Formula; Symmetry; Theory; Remark; Result; measured
ordered ZrI₁.₅Cl₀.₅; Cm, monoclinic; r²SCAN; -; "theoretical density 5.16 g/cc; energy above the lowest-energy combination of other phases 36 meV atom⁻¹; atomization energy per atom 3.98 eV/atom"; -
Cu2BeHfTe4; P-42m; r²SCAN; -; net magnetization 0.00 μB per atom; -
RhAuAl4; I41/amd; r²SCAN; -; average volume per atom 17.4 Å³/atom; -
CsBaAs; P4/nmm; r²SCAN+rVV10 with independent particles and HSE06's gap, where absorption reaches 1 per μm; 0.34 eV above the gap; photon energy at α = 1 × 10⁴ cm⁻¹ 1.86 eV; -
WC-type ZrTe; -; r²SCAN+D4; -; average volume per atom 24.1 Å³/atom; volume = 23.63 Å³/atom (diffraction)
GeIBr; Pnma; r²SCAN+rVV10; -; average volume per atom 32.4 Å³/atom; -
Tl2Ga2Sb2O7; P-3m1; r²SCAN, averaged at 300 K; -; direction-averaged hole mass 6.48 m_0; -
PdHg₂Rb₂Cl₈; C2/m, monoclinic; r²SCAN+rVV10; -; net magnetization 0.00 μB per atom; -